First-principles data

| Compound | Space group | Case | Functional | Remark | Result | expt. |
|---|---|---|---|---|---|---|
| Ag2HgSnS2Se2 | Fmm2 | - | PET-OMat-S (machine-learned potential) | - | bulk modulus K 45 GPa | - |
| RbLi5H4At2 | C222 | - | optB88-vdW | - | effective mass of electrons 0.78 m_0 | - |
| CsRbHOCl | P1 | -0.75% biaxial strain in the (001) plane | DFT-HSE06 | without LO-TO splitting | ω_max(Γ) 3852 cm-1 | - |
| MgZrIrAl | F-43m | - | DFT-PBEsol | - | lowest ω_opt(Γ) (< 0 if imaginary) 150.8 cm-1; mean clamped-ion dielectric constant 19.24; orientation-averaged phonon thermal conductivity at 300 K 6.807 W/mK; isotropic average of the lattice thermal conductivity tensor at 300 K in the absence of isotopic disorder 6.886 W/mK; zero-frequency electronic refractive index (directional average) 4.387; optical anisotropy Δn (n_e − n_o) 0.000 | - |
| TaZr3CN3 | P4mm | - | DFT-PBEsol | - | C33 640.5 GPa; C44 131.5 GPa; ν_H 0.249; isotropic aggregate V_P 7.443 km/s; v_t (polycrystal) 4.302 km/s; θ_D from the mean sound velocity 627.4 K | - |
| RbScZnCl6 | P312 | - | SevenNet-l3i5+D3(BJ) (machine-learned potential) | - | bulk modulus K 20 GPa | - |
| WAs2 (tungsten diarsenide) | C2/m | - | optB86b-vdW | - | calculated bandgap energy 0.00 eV | - |
| Sn3Zn2SeSTe3 | Cm | - | PET-MAD-S 1.6 (machine-learned potential) | - | heat of formation -0.40 eV/atom | - |
| Cs2Sb2STe2Se | P1 | - | DD-RSH-CAM | - | calculated bandgap energy 2.41 eV | - |
| CaMgSi | F-43m | - | HSE12s | - | calculated bandgap energy 1.00 eV | CaMgSi (Pnma): band gap = 0.26 eV (photoemission) |
| Lu2BiAsO8 | C2 | +2.4% biaxial strain in the (001) plane, other dimensions held | DFT-r2SCAN | - | static dielectric constant ε_0 18.6 | - |
| Y3Sc2In2N7 | R-3m | - | PET-MAD-S 1.6 (machine-learned potential) | - | C44 90.17 GPa; ν_H 0.243; isotropic aggregate V_P 7.063 km/s; v_t (polycrystal) 4.116 km/s; θ_D from the mean sound velocity 576.9 K | - |
| In3AlSb2As2 | C2 | - | SevenNet-l3i5 (machine-learned potential) | without LO-TO splitting | ω_max(Γ) 324 cm-1 | - |
| CsBaGaCl6 | P312 | - | DFT-r2SCAN | without LO-TO splitting | ω_max(Γ) 272 cm-1 | - |
| HfNb2TiN2 | Pm | - | vdW-DF-cx | - | density of states within about 0.2 eV of the Fermi energy 0.435 states/eV per atom | - |
| Mn3Co | Pm-3m | - | MEAM (force field) | - | bulk modulus K 156 GPa | - |